First-principles data

Ga₂Se₅ (space group C2/m)
functional: rMGGAC
electron effective mass m*: 0.31 m0

Ir2NiGa (space group P4/mmm)
functional: GGA-PBEsol
formation energy per atom: -0.2 eV atom⁻¹

ordered Cd₀.₅Zn₀.₅Se₀.₅Te₀.₅ (space group I2₁2₁2₁)
functional: r2SCAN+D3(BJ)-ATM
atomic volume: 28 A^3/atom

Nb3N (space group P-6m2)
functional: HISS
density of states N(E) averaged over approximately E_F ± 0.2 eV: 0.618 states/eV per atom
average electron speed at the Fermi level: 4.615 10⁵ m/s

bct Si (space group I4/mmm), 2 GPa
functional: r²SCAN
remark: without LO-TO splitting
highest-frequency Γ mode without LO–TO splitting: 556 cm-1
expt.: Si (diamond cubic, Fd-3m) at ambient pressure: highest zone-centre phonon 520 cm⁻¹ (single crystal, micro-Raman)

Hf2SnPtSe8 (space group P2/m), +2.4% uniaxial strain along [100]
functional: r2SCAN+D3(BJ)
density of states N(E) averaged over approximately E_F ± 0.4 eV: 0.211 states/eV per atom
E_strain: 3.403 meV atom⁻¹
uniaxial tensile stress (negative in compression): 1.950 GPa

GaBNAs (space group P6̄m2), 1 GPa
functional: PBE0
computed E_g (direct): 1.141 eV

Rb2NaCaF6 (space group Fm-3m), at 3 GPa
functional: GGA-PBEsol
frequency of the lowest Γ-point optical mode (negative values denote imaginary frequencies): -57.91 cm-1

ordered Ba₀.₅Ca₀.₅ZnCd (space group P3̄m1)
functional: PET-OMat-S (machine-learned potential)
frequency of the lowest Γ-point optical mode (negative values denote imaginary frequencies): 53.74 cm-1

Li₂CdSn (space group F4̄3m)
functional: r²SCAN
formation energy per atom: -0.4 eV atom⁻¹

CuInBi (space group P6₃mc)
functional: HSE06
frequency of the lowest Γ-point optical mode (negative values denote imaginary frequencies): 35.86 cm-1

MgYAuCu (space group F4̄3m)
functional: GGA-PBEsol
elastic stiffness coefficient c44: 21.14 GPa
ħω_p (directional average): 5.720 eV
product of resistivity and electron mean free path, averaged over directions: 9.948 10⁻¹⁶ Ω m²
Voigt-Reuss-Hill Poisson ratio ν_VRH: 0.388
polycrystalline longitudinal sound velocity: 3.736 km/s
polycrystalline transverse sound velocity: 1.596 km/s

ordered Sr₀.₇₅Ca₀.₂₅Br₂ (space group I4/mmm)
functional: SevenNet-0 (machine-learned potential)
frequency of the lowest Γ-point optical mode (negative values denote imaginary frequencies): 26.63 cm-1

LiBaIrH₆ (space group F4̄3m)
functional: GGA-PBEsol
remark: doubtful
hole effective mass m_h* harmonically averaged over directions: 5.370 m0

CsHg4P2As (space group P4/mmm)
functional: r²SCAN
remark: without LO-TO splitting
highest-frequency Γ mode without LO–TO splitting: 198 cm-1

MoRhPt (space group I4mm)
functional: GGA-PBEsol
resistivity–mean free path product in the basal plane: 5.191 10⁻¹⁶ Ω m²
product of resistivity and electron mean free path along the c direction: 16.26 10⁻¹⁶ Ω m²
Voigt-Reuss-Hill Poisson ratio ν_VRH: 0.288
polycrystalline longitudinal sound velocity: 5.603 km/s
polycrystalline transverse sound velocity: 3.055 km/s
Debye temperature Θ_D from the average sound velocity: 416.1 K

Zr3Ti3Te4 (space group Amm2), +1% uniaxial strain along [100]
functional: rVV10
remark: doubtful
density of states N(E) averaged over approximately E_F ± 0.2 eV: 0.668 states/eV per atom

ilmenite-type CoTiO₃
functional: PET-OMat-S (machine-learned potential)
frequency of the lowest Γ-point optical mode (negative values denote imaginary frequencies): 157.3 cm-1

Mg₂Pd₂Al (space group Immm), uniaxially strained by +0.5% along [001]
functional: r²SCAN
remark: without LO-TO splitting
highest-frequency Γ mode without LO–TO splitting: 372 cm-1

Ga₂NP (space group R3m), uniaxially strained by +2% along [11̄00]
functional: PET-MAD-S 1.6 (machine-learned potential)
E_strain: 3.089 meV atom⁻¹
uniaxial tensile stress (negative in compression): 3.098 GPa

KTaO3 (space group Pm-3m), started as Pm-3m
functional: r²SCAN
remark: doubtful
frequency of the lowest Γ-point optical mode (negative values denote imaginary frequencies): 49.20 cm-1

SrScInSnO₆ (space group R3)
functional: GW (G0W0@r2SCAN)
computed E_g (direct): 4.495 eV

Cu₃Au₃As₂ (space group Fmmm)
functional: optB88-vdW
electron effective mass m*: 0.24 m0

MgCd3S4 (space group P-43m), -2.4% biaxial strain in the (001) plane
functional: GGA-PBEsol
remark: without LO-TO splitting
highest-frequency Γ mode without LO–TO splitting: 346 cm-1

Cu2Se (space group Pn-3m)
functional: TASK
computed E_g (direct): 2.261 eV
expt.: Cu2Se (fluorite, Fm-3m): band gap 1.2 eV (300 K, direct, uncertain)

Ga4NAs2Sb (space group I-4)
functional: GGA-PBEsol
Hill shear modulus: 42.13 GPa
E_VRH: 107.3 GPa
elastic stiffness coefficient c11: 120.0 GPa
elastic stiffness coefficient c12: 57.98 GPa
elastic stiffness coefficient c13: 59.82 GPa
elastic stiffness coefficient c33: 115.0 GPa

La₄S₂TeSeH₄ (space group C2/m), +0.75% (010) biaxial strain
functional: HSE06
computed band gap: 2.8 eV

SnGeBi₂Te₅ (space group R3m), uniaxially strained by +1.6% along [11̄00]
functional: r2SCAN+rVV10
remark: without LO-TO splitting
highest-frequency Γ mode without LO–TO splitting: 172 cm-1

Ba2MgTe2F2 (space group P-4m2)
functional: SevenNet-0 (machine-learned potential)
remark: without LO-TO splitting
highest-frequency Γ mode without LO–TO splitting: 277 cm-1

Zr₄CoPd (space group P4/mmm)
functional: r²SCAN
remark: doubtful
atomic volume: 19 A^3/atom

Rb₂K₂BeAs₂ (space group R3̄m)
functional: GGA-PBEsol
formation energy per atom: -0.4 eV atom⁻¹

SiC (space group Cmmm), +0.8% (001) biaxial strain
functional: rev-vdW-DF2
atomic volume: 15 A^3/atom
expt.: unstrained SiC (R3m): volume 10.33 Å³/atom (diffraction)